Calculated properties

Compound & Space group & Case & Method & Remark & Volume per atom [Å³ per atom] & experiment \\
\hline
EuMnO2 & R-3m, no. 166 & (0001) plane strained biaxially by -1% & GGA-PBE & not the ground state & 13.4 & - \\
GaAl6As6Bi & R3m, no. 160 & - & GGA-PBE & - & 24.8 & - \\
Au6SnGe & Pmm2 & -2.4% biaxial strain in the (001) plane & GGA-PBE & - & 18.8 & - \\
SrHfO3 & Pnma & +2.4% biaxial strain in the (001) plane & GGA-PBEsol & - & 13.9 & - \\
SnGe & I-4m2, no. 119 & - & GFN1-xTB (tight binding) & - & 20.0 & - \\
SnMgO2 & P4mm, no. 99 & at a pressure of 8 GPa & DFT-LDA & - & 13.6 & - \\
ε-Fe & - & - & PET-OMat-S (machine-learned potential) & - & 10.2 & Fe (Im-3m): volume 11.64 Å³/atom (10 K, diffraction) \\
Pb2STe & C2/m & C2/m order & SevenNet-0 (machine-learned potential) & - & 31.2 & - \\
tetragonal PtS & - & (100) plane strained biaxially by +1% & PET-OMAD-S (machine-learned potential) & - & 18.5 & unstrained PtS (P42/mmc): volume 18.36 Å³/atom (diffraction) \\
Sn4GeS3Te2 & Cm, no. 8 & [010] axis strained uniaxially by +1.5% & GGA-PBEsol & - & 25.7 & - \\
CaTiO2F2 & R3m, no. 160 & - & revPBE & - & 12.2 & - \\
Lu & P63/mmc & - & r²SCAN & - & 29.0 & volume 29.69 Å³/atom (diffraction) \\